Calculated properties

r²SCAN+rVV10 run on zb-AlN:Cr with Cr on 4.17% of cation sites, fully relaxed, single Al₄₆Cr₂N₄₈ SQS (remark: not checked against measurements) finished: a = 4.373 Å
r²SCAN+rVV10 run on layered hexagonal (held flat) GaN with Yb on 33.3% of the cation sites, stress-free, one quasi-random Ga32Yb16N48 cell (remark: not checked against measurements) finished: a = 3.515 Å, c-axis lattice parameter = 4.711 Å
r²SCAN+rVV10 run on lead-doped ZrO₂ in the polar Pca2_1 phase, Pb on 9.38% of cation sites with compensating V_O on 4.69% of O sites, fully relaxed, single Zr₂₉Pb₃O₆₁ SQS (remark: not checked against measurements) finished: a = 5.319 Å, unit-cell parameter b = 5.052 Å, c-axis lattice parameter = 5.146 Å
r²SCAN run on wurtzite ZnO with Hf on 2.08% of the cation sites and compensating vacancies on 2.08% of the cation sites, stress-free, one quasi-random Zn46HfO48 cell (remark: not checked against measurements) finished: a = 3.249 Å, c-axis lattice parameter = 5.198 Å
r²SCAN+rVV10 run on rocksalt (RS) Al₀.₇₅Sc₀.₂₅N supercell with 12.5 substitutional Be atoms per 100 cation sites and 4.17 compensating vacancies per 100 N sites, fully relaxed, single Al₃₀Sc₁₂Be₆N₄₆ SQS (remark: not checked against measurements) finished: a = 4.182 Å
GGA-PBEsol run on indium-doped HfO₂ in the polar Pca2_1 phase, In on 6.25% of cation sites with compensating V_O on 1.56% of O sites, (111) thin film under 0% biaxial strain, one quasirandom Hf₃₀In₂O₆₃ supercell (remark: not checked against measurements) finished: a = 5.238 Å, unit-cell parameter b = 5.028 Å, c-axis lattice parameter = 5.058 Å
r²SCAN run on NRe₃ (space group No. 187) finished: lattice constant a = 2.8126 Å, c-axis lattice parameter = 7.1315 Å; vs measured: a = 2.811, c = 7.154 Å
LDA run on Al-doped rutile TiO₂ with 2 Al replacing Ti and 1 O vacancy per 16 formula units, most stable of the arrangements considered, (101) epilayer, 50% of the pseudomorphic strain on RuO₂, symmetry P1, ideal rutile lattice directions (remark: not checked against measurements; the rutile cell can't hold a distortion that may lower it; for one orientation of the dopants) finished: lattice constant a = 4.550 Å, b lattice parameter = 4.483 Å, c-axis lattice constant = 2.918 Å, V/f.u. = 29.76 Å^3, maximum angular distortion of the unit cell from 90° = 1.0 deg
GGA-PBEsol run on indium-doped AlN, rocksalt phase, doping level 50% of cation sites, fully relaxed, single Al₂₄In₂₄N₄₈ SQS (remark: not checked against measurements) finished: a = 4.402 Å
LDA run on layered hexagonal (held flat) Al0.75Sc0.25N with B on 4.17% of the cation sites, stress-free, one quasi-random Al34Sc12B2N48 cell (remark: not checked against measurements) finished: a = 3.333 Å, c-axis lattice parameter = 4.253 Å
GGA-PBEsol run on Cu2ScAl (space group Fm-3m) finished: lattice constant a = 6.127 Å; vs measured: a = 6.199 Å
r²SCAN+rVV10 run on Y-doped wurtzite Al₀.₈₃Sc₀.₁₇N with Y on 8.33% of cation sites, fully relaxed, single Al₃₆Sc₈Y₄N₄₈ SQS (remark: not checked against measurements) finished: a = 3.245 Å, c-axis lattice parameter = 5.033 Å